Simulation summary

At the HSE level, monoclinic Pb3GeSe4 [Pm] (ordered variant in Pm) shows a calculated E_gap of 0.6 eV. According to rVV10, GeH3BCl5PSi [P21/m] (at 1 GPa) (remark: doubtful) has an orientationally averaged effective hole mass (harmonic average) of 1.604 m_0. According to r²SCAN, orthorhombic HfTi2SiO8 [Pmmn] (same cell size and shape as HfSn2SiO8) has a threshold energy for strong absorption (10 per micrometer) of 2.901 eV, a power reflection coefficient at 589 nm of 20.18 %, a real refractive index (589 nm) of 2.631, an optical constant k at λ = 589 nm of 0.001, a real refractive index (193 nm) of 2.313 and an optical constant k at λ = 193 nm of 1.079. At the PET-OMat-S+D3(BJ) (machine-learned potential) level, C16H8N2 [P-1] (at 1 GPa) shows an atomic volume of 9 Å3/atom. Experimentally, C16H8N2 (P-1) at ambient pressure has a volume of 10.38 Å³/atom (103 K, diffraction). At the GGA-PBEsol level, rhombohedral chromium gallium fluoride CrGaF6 [R-3] (remark: without LO-TO splitting) shows a highest Γ-point phonon frequency of 637 1/cm. At the PET-OMat-S (machine-learned potential) level, orthorhombic Ta3N5 (+3% uniaxial deformation along [001]) shows an E(ε) − E(0) of 10.26 meV atom⁻¹ and a σ_uniaxial (tensile > 0) of 8.288 GPa. According to DFT-LDA, orthorhombic Ta-W-Nb compound Ta6W5Nb [Immm] (-0.5% isotropic strain within the (001) plane) has a density of states N(E) averaged over approximately EF ± 0.4 eV of 0.858 states/eV per atom. At the r²SCAN level, TaW3Mo4Ru4Pt4 [Immm] (-1.5% biaxial strain in the (001) plane) shows a density of states N(E) averaged over approximately EF ± 0.4 eV of 0.604 states/eV per atom and a mean in-plane stress (negative in compression) of -8.069 GPa. At the LC-ωPBE level, hexagonal scandium fluoride ScF3 [P6_3/mmc] (same cell size and shape as YF3) shows a calculated direct band gap of 12.29 eV. At the GGA-PBEsol level, Ti3Cu [Pm-3m] shows a unit-cell edge length a of 3.916 Å, a crystal density of 5.727 g/cc, an average nearest-neighbor distance of 2.769 Å, a shortest Ti–neighbor distance in the first coordination shell of 2.769 Å and a longest Ti bond length in the first coordination shell of 2.769 Å. According to GGA-PBEsol, tetragonal Ag2PbSiO4 [I-4] (external pressure of 12 GPa) has an atomic volume of 13 Å3/atom. According to PET-OMat-S (machine-learned potential), YMn3Ni2 [P6/mmm] (remark: not the ground state) has an elastic stiffness constant C11 of 78.95 GPa, an elastic stiffness constant C12 of 78.56 GPa, an elastic stiffness constant C13 of 66.21 GPa, an elastic stiffness constant C33 of 164.9 GPa and an elastic stiffness constant C44 of 63.23 GPa. At the DFT-LDA level, rhombohedral barium iridium selenide Ba4IrSe6 [R-3c] (remark: doubtful: it includes the strain energy of another functional's geometry) shows a formation energy from the elements of -1.6 eV per atom. According to RPA@r²SCAN, cubic tin sulfide SnS [Pm-3m] has a formation energy from the elements of -0.2 eV per atom. When SnS (Pnma) is measured, the formation enthalpy is -100 kJ/mol (298 K). At the rVV10 level, monoclinic CH7N7O4 [Pc] (+1.2% isotropic strain within the (001) plane) shows an E(ε) − E(0) of 0.141 meV atom⁻¹ and a mean in-plane stress (negative in compression) of 0.202 GPa. According to HSE, rhombohedral BaBiO3 [R-3] (-3% uniaxial deformation along [0001]) has an atomic volume of 16 Å3/atom. In the lab, unstrained BaBiO3 (R-3) shows a volume of 16.52 Å³/atom (diffraction). At the GGA-PBEsol level, MnAu9Cu2 [P4/mmm] (at 5 GPa) shows an atomic volume of 16 Å3/atom. According to PBEsol+SOC, tetragonal manganese iron germanide MnFeGe2 [P4/mmm] (-2.25% isotropic strain within the (100) plane) has a calculated E_gap of 0.0 eV. At the HSE06+D3(BJ) level, orthorhombic molybdenum rhenium tin sulfide Mo2ReSnS8 [Amm2] (remark: doubtful: it includes the strain energy of another functional's geometry) shows an energy difference ΔE with respect to the Pmm2 arrangement having 57% dissimilar-atom pairs of -9.604 meV atom⁻¹. According to GGA-PBEsol, tetragonal tantalum palladium silicide Ta2PdSi2 [P4/mbm] has an atomic volume of 15 Å3/atom. At the SOGGA level, tetragonal ordered Zr0.5Ti0.5SnSe [P4mm] shows a compression modulus of 106 GPa. At the r²SCAN+D3(BJ) level, monoclinic hafnium zirconium tantalum sulfide HfZrTaS6 [Cm] shows a density of states N(E) averaged over approximately EF ± 0.2 eV of 0.316 states/eV per atom, a VRH shear modulus G of 29.32 GPa, a VRH Young's modulus of 71.21 GPa and a Poisson's ratio (Voigt–Reuss–Hill average) of 0.214. At the MACE-MPA-0 (machine-learned potential) level, orthorhombic Er-Lu-Ni-Ga compound ErLuNi2Ga4 [Amm2] shows a formation energy from the elements of -0.7 eV per atom. At the HSE12 level, cubic bismuth telluride BiTe [Fm-3m] shows an average vF of 12.78 10⁵ m/s.